Calculated properties

formula; space group; case; functional; remark; result; measured
WHfO₅; I4mm; -; GGA-PBE; -; lowest ω_opt(Γ) (< 0 if imaginary) -165.5 cm⁻¹; -
ZnMnS₂; Cm; -; GGA-PBEsol; doubtful: it includes the strain energy of another functional's geometry; E_form -0.8 eV/atom; -
TaVO5; Pm; at 1.5 GPa; GGA-PBE; -; direction-averaged hole mass mh (harmonic mean) 1.956 m_e; -
MoTaTe₄; P6̄m2; (0001)-plane biaxial strain: +2.4%; r²SCAN+rVV10; -; DOS within ~0.2 eV of EF 0.494 states/eV per atom; -
Fe₂Ba₃O₆; I4/mmm; -; GGA-PBE; -; "DOS within ~0.4 eV of EF 0.272 states/eV per atom; spin polarization around the Fermi energy -54.27 %; largest single-site spin moment (m_max) 3.613 Bohr magnetons"; -
ZrS₃; P2₁/m; (001)-plane biaxial strain: +1%; rVV10; -; "strain energy per atom 1.788 meV/atom; mean in-plane normal stress in the tension-positive convention 1.315 GPa"; -
GaCaGeH; P3m1; -; revPBE; -; electron effective mass m* 0.22 m_e; -
VNbTa; Imma; -; rSCAN; -; DOS within ~0.2 eV of EF 0.905 states/eV per atom; -
ordered BiSbSe₁.₅Te₁.₅; R3m; -; PBE+D3(BJ); -; volume 30 Å³ per atom; -
Mo₆WC₇; P6̄m2; (112̄0)-plane biaxial strain: -0.8%; r²SCAN; -; "cell length a 2.901 Å; lattice parameter c 19.61 Å; ρ 9.736 g/cc; mean nearest-neighbour (NN) spacing 2.183 Å; d_min(C–first shell) 2.181 Å; maximum first-shell C–neighbour separation r_max 2.193 Å"; -
cubic perovskite SrNbO3; Pm-3m; +2.4% biaxial strain in the (001) plane; PET-OMat-S (machine-learned potential); -; volume 14 Å³ per atom; unstrained SrNbO3 (Pnma): volume 13.07 Å³/atom (diffraction)
RuScLa₂O₆; Fm3̄m; -; GGA-PBE; -; calculated E_gap 0.0 eV; -